Simulation summary

P2SeVY4 (space group P2/m) by r2SCAN -> mean bond length between the V site and its 6 nearest neighbours 3.004 Å
I6Sn2V (space group C2/m) by LDA -> highest spin moment of any atom 2.497 Bohr magnetons, directionally averaged hole effective mass (harmonic mean) 0.861 m_e
H2SeSr2 (space group P-3m1) by r2SCAN+D4 -> directionally averaged hole effective mass (harmonic mean) 0.566 m_e
RhV (space group P2/m) by HISS -> Debye temperature Θ_D from the average sound velocity 494.4 K
Ca2MoO5 (space group C2), P = 6 GPa by HSE06+BSE -> lowest direct exciton binding energy 1.959 eV, energy of the first bright exciton 3.237 eV, refractive index n at 589 nm with electron-hole interaction 2.023
Pb2SnBr6 (space group R-3m), at 3 GPa by rVV10 -> atomic volume 31.6 A^3/atom
KLi2Sb (space group Amm2) by r2SCAN -> formation energy -0.65 eV atom⁻¹
AlInO2 (space group I4mm) by PBEsol -> bulk modulus K 110 GPa
GeSi2Sn3 (space group Imm2), (001)-plane biaxial strain: -1.5% by HSE06 -> calculated energy gap 0.72 eV
Ta4Ti (space group R-3m), -3.6% biaxial strain in (0001), no Poisson relaxation by PBEsol (remark: without LO-TO splitting) -> highest-frequency Γ mode without LO–TO splitting 218 cm⁻¹
Fr2KIBr2 (space group C2/m) by PET-MAD-S 1.6 (machine-learned potential) -> bulk modulus K 9 GPa
TeZr (space group P-6m2), ε_[11-20] = -1.5%, uniaxial by WC -> calculated energy gap 0.00 eV
orthorhombic Cu2GeSe3, (001)-plane biaxial strain: +0.5% by AM05 -> calculated energy gap 0.00 eV; vs lab value: unstrained Cu2GeSe3 (Imm2): band gap 0.78 eV
Mo2PtNi (space group Pmmm) by PET-OMAD-S (machine-learned potential) -> G_H 105.2 GPa, Young's modulus E in the Hill approximation 278.5 GPa, Voigt-Reuss-Hill Poisson ratio ν_VRH 0.324, longitudinal wave velocity of the polycrystalline aggregate 5.505 km s⁻¹, transverse sound velocity v_t of the polycrystalline aggregate 2.809 km s⁻¹, Debye temperature Θ_D from the average sound velocity 389.9 K
GeHgRb2Se4 (space group I-42m) by WC -> formation energy -0.69 eV atom⁻¹
PtPd2 (space group I4/mmm) by PET-OMAD-S (machine-learned potential) (remark: without LO-TO splitting) -> highest-frequency Γ mode without LO–TO splitting 202 cm⁻¹
ordered Sn0.5Ge0.125Si0.375 (space group R3m) by r2SCAN -> a 4.247 Å, unit cell dimension c 42.32 Å, theoretical density 4.761 g cm⁻³, avg. NN distance r_NN 2.562 Å, shortest Sn–neighbor distance in the first coordination shell 2.599 Å, longest Sn bond length in the first coordination shell 2.789 Å
ZnO (space group F-43m) by HISS -> calculated energy gap 3.35 eV; vs lab value: band gap 3.27 eV (zinc blende)
ordered CdTe0.25Se0.75 (space group Pm-3m) by PBEsol -> formation energy -0.39 eV atom⁻¹
Hf2N3Sc (space group P-3m1) by PET-MAD-S 1.6 (machine-learned potential) -> atomic volume 11.5 A^3/atom
Na2LiAs (space group P63/mmc) by HSE06 -> calculated min. direct gap 1.116 eV
As2GaIn5Sb4 (space group C2) by PET-OMAD-S (machine-learned potential) -> atomic volume 31.3 A^3/atom
ordered Si0.5Ge0.5 (space group Pmma), P = 2 GPa by r2SCAN -> atomic volume 20.9 A^3/atom
Ge2PtZr (space group P4/nmm) by HSE06 -> atomic volume 17.2 A^3/atom
NaBaSF (space group P4/nmm), +3.6% uniaxial strain along [001] by PBEsol -> atomic volume 22.3 A^3/atom
Cl2Se2Ti (space group P-1), keeping the ZrSe2Cl2 lattice by PET-OMAD-S+D3(BJ) (machine-learned potential) -> minimum optical phonon frequency ω_min at the Γ point (imaginary modes negative) 59.77 cm⁻¹
Ti2MoAlC2 (space group P63mc) by HSE06 -> calculated energy gap 0.00 eV
Br3ClH3I2Li3 (space group Cm) by HSE06 -> calculated energy gap 5.10 eV
SSe3TaW (space group P3m1) by r2SCAN+SOC (remark: doubtful: it includes the strain energy of another functional's geometry) -> formation energy -0.82 eV atom⁻¹
As2NaO7Y (space group C2), +2% [100] uniaxial strain, lateral dimensions fixed by HSE06 -> calculated energy gap 5.67 eV
Mg4O7Zn3 (space group I4/mmm), -4.5% biaxial strain in (001), no Poisson relaxation by HSE06 -> calculated energy gap 3.95 eV
ordered BaHf0.5Zr0.5Au2Ga2 (space group Imm2) by r2SCAN+SOC (remark: doubtful: it includes the strain energy of another functional's geometry) -> formation energy -0.72 eV atom⁻¹